First-principles data

r2SCANh predicts that β-HfNCl has a theoretical direct gap Eg,dir of 3.629 eV. As measured, it has a smallest direct gap of 4.0 eV (powder, optical spectroscopy).
GGA-PBEsol predicts that a freestanding sheet of Sn3PbO4 (uniaxial strain of -1.2% parallel to the shortest primitive vector) has a theoretical direct gap Eg,dir of 2.764 eV.
PBE+D3(BJ) predicts that GeSiC2 (R3m) (on the lattice of SnSiC2) has a theoretical direct gap Eg,dir of 2.706 eV.
HSEsol gives CuC5N3H4S (P21) (at p = 4 GPa) a theoretical direct gap Eg,dir of 2.361 eV.
rev-vdW-DF2 gives WMo3Se4Te4 (Pm) (+2.25% biaxial strain in the (001) plane, other dimensions held) a theoretical direct gap Eg,dir of 0.920 eV.
PBE0@PBE predicts that WSnO5 (Pm) has a theoretical direct gap Eg,dir of 3.386 eV.
GGA-PBEsol gives InAl2PAs2 (I-4m2) a theoretical direct gap Eg,dir of 1.178 eV.
GGA-PBE predicts that ZnSr2N2 (I4/mmm) ((001) plane strained biaxially by +2%) has a theoretical direct gap Eg,dir of 0.904 eV.
PBE+D3(BJ) predicts that LiH (Fm-3m) (uniaxial strain ∥ [111]: +2%, transverse dimensions constant) has a theoretical direct gap Eg,dir of 2.906 eV.
r2SCAN meta-GGA gives pre-perovskite PbTiO3 (I4/m) (+2% biaxial strain in the (110) plane) a theoretical direct gap Eg,dir of 2.506 eV.
GW (G₀W₀@PBE) gives HfSSe (P3m1) (+4.5% shear strain between [1-100] and [11-20]) a theoretical direct gap Eg,dir of 2.099 eV.
GW (G₀W₀@PBE) predicts that SnGe3SSe3 (Pm) has a theoretical direct gap Eg,dir of 1.211 eV.
DFT-LDA predicts that PdRb2F6 (Fm-3m) has a theoretical direct gap Eg,dir of 2.272 eV.
SCAN gives SnGeO4 (P21/c) (+0.8% biaxial strain in the (001) plane) a theoretical direct gap Eg,dir of 1.331 eV.
DFT-LDA gives CdMg3F8 (Pmmm) (lattice fixed to that of Mg3ZnF8) a theoretical direct gap Eg,dir of 5.093 eV.
HSEsol gives GaAs (F-43m) (lattice fixed to that of GaP) a theoretical direct gap Eg,dir of 2.041 eV. Experiment gives unstrained GaAs (zincblende, F-43m) a band gap of 1.4 eV.
HSE06@PBE gives Sr2H2ClBr (P4mm) (at 8 GPa) a theoretical direct gap Eg,dir of 4.439 eV.
PBE0@PBE gives GaInP2 (P3m1) (strained +3.6% in shear between [1-100] and [11-20]) a theoretical direct gap Eg,dir of 2.007 eV. Experimentally, unstrained Ga0.5In0.5P (alloy, F-43m) has a band gap of 1.98 eV.
B3LYP predicts that InLiTe2 (P3m1) ((0001) plane strained biaxially by +1.5%) has a theoretical direct gap Eg,dir of 0.921 eV. Experiment gives unstrained InLiTe2 (chalcopyrite, I-42d) a band gap of 1.46 eV.
GGA-PBEsol gives high quartz (SiO2) a theoretical direct gap Eg,dir of 5.641 eV. In experiments on SiO2 (P42/mnm), the optical gap is 8.75 eV (single crystal, 290 K, optical absorption threshold).
DFT-LDA gives GaInSSe (R3m) (uniaxially strained by +3% along [11-20]) a theoretical direct gap Eg,dir of 0.416 eV.
GW (G₀W₀@PBE) gives hexagonal Lu2O3 (remark: doubtful) a theoretical direct gap Eg,dir of 4.173 eV. As measured, Lu2O3 (Ia-3) has a band gap of 5.5 eV.
GGA-PBEsol gives GaAlB3N5 (R3m) (-0.75% biaxial strain in the (11-20) plane) a theoretical direct gap Eg,dir of 3.408 eV.
HSEsol gives Ti2ZrHfO8 (C2/m) a theoretical direct gap Eg,dir of 3.954 eV.